First-principles data

At the HSE06+D3(BJ) level, monoclinic BiInSb₂Te₆ (Pm, No. 6) shows a calculated band-gap energy of 0.27 eV. At the HSE06 level, a (110)-oriented film of NbVMn₂ (thickness: approx. 10 Å) shows a calculated band-gap energy of 0.00 eV. At the BLYP level, the (010) surface plane of orthorhombic Ba₂SrAg (Pnma, No. 62) (film thickness 11.1 Å) shows a calculated band-gap energy of 0.00 eV. At the PBEsol level, a (101̄0)-oriented film of MgPd₃Cu₂ (≈7-Å-thick layer, film plane {211} in the underlying cubic frame, outermost Cu exchanged for Ag) shows a calculated band-gap energy of 0.00 eV. At the HISS+SOC level, the (100) surface plane of orthorhombic CuInTe₂ (Pmn2₁, No. 31) (film thickness 11.0 Å) shows a calculated band-gap energy of 1.37 eV. In the lab, bulk CuInTe2 (I-42d) shows a band gap of 0.95 eV. According to rMS-RPBEl, the (110) surface plane of monoclinic Mg₂La₈In (C2/m, No. 12) (film thickness 10.4 Å) has a calculated band-gap energy of 0.00 eV. At the rev-vdW-DF2 level, a sheet of ZrSe2 (P-6m2) (3 layers) shows a calculated band-gap energy of 0.00 eV. Experimentally, ZrSe2 (P-3m1) has a band gap of 1.1 eV (film, doped, 1 layer, 300 K, ARPES). At the HISS level, the (110) surface of Mg2ZnS2Se (Cmc21) (18.0 Å film) shows a calculated band-gap energy of 4.39 eV. At the LDA level, the (010) surface plane of orthorhombic Ba₃SnCl₂ (Immm, No. 71) (film thickness 9.9 Å) shows a calculated band-gap energy of 0.00 eV. According to OFR2, orthorhombic Co₆GaAl₅ (Cmmm, No. 65) has a calculated band-gap energy of 0.00 eV. According to HSE06, the (100) surface of Cs2VF4 (I4/mmm) (10.6 Å film) (remark: not the ground state) has a calculated band-gap energy of 1.75 eV. According to HSE06+D3, a sheet of NbSeSI2 (P-1) (1 layer) has a calculated band-gap energy of 2.38 eV.